compound; space group; case; method; remark; result; expt.
Li₄Ca₄SbPAs₂; #42; -; PET-OMAD-S (machine-learned potential); -; ΔHf -0.89 eV/atom; -
ScCuTe₂; #156; (112̄0) facet, 6.4 Å thin film; RPBE; doubtful: it includes the strain energy of another functional's geometry; γ_surf 0.34 J/m²; -
hexagonal CoNiP; #189; -; DFT (LDA); doubtful; D(E) averaged from about 0.4 eV below to about 0.4 eV above EF 0.585 states/eV per atom; -
wurtzite aluminium arsenide; #186; (101̄0) facet, 7.0 Å thin film; DFT (LDA); doubtful: it includes the strain energy of another functional's geometry; γ_surf 0.77 J/m²; -
nickel (Ni); -; film with its surfaces parallel to the (110) planes, roughly 7 Å in thickness, outermost Ni sites occupied by Pt; DFT-PBEsol; -; WF 5.37 eV; -
ZrOs; Pm-3m; Co substituting for Os, 12.5% Co; DFT-PBE; -; "lattice constant a 3.274 angstrom; average bond length at the dopant site (8 nearest neighbors) 2.823 angstrom; atomic volume change ΔΩ/Ω0 -0.742 %"; -
La2ScLuO6; Pm; -; DFT-PBE; -; theoretical bandgap 3.76 eV; -
rutile germanium oxide; -; In on the Ge site, 1 out of 8; PBEsol+D3; -; "theoretical largest gap near EF 1.428 eV; theoretical HOMO-LUMO gap 0.000 eV"; undoped GeO2 (rutile, P42/mnm): band gap = 4.68 eV (10 K, optical absorption)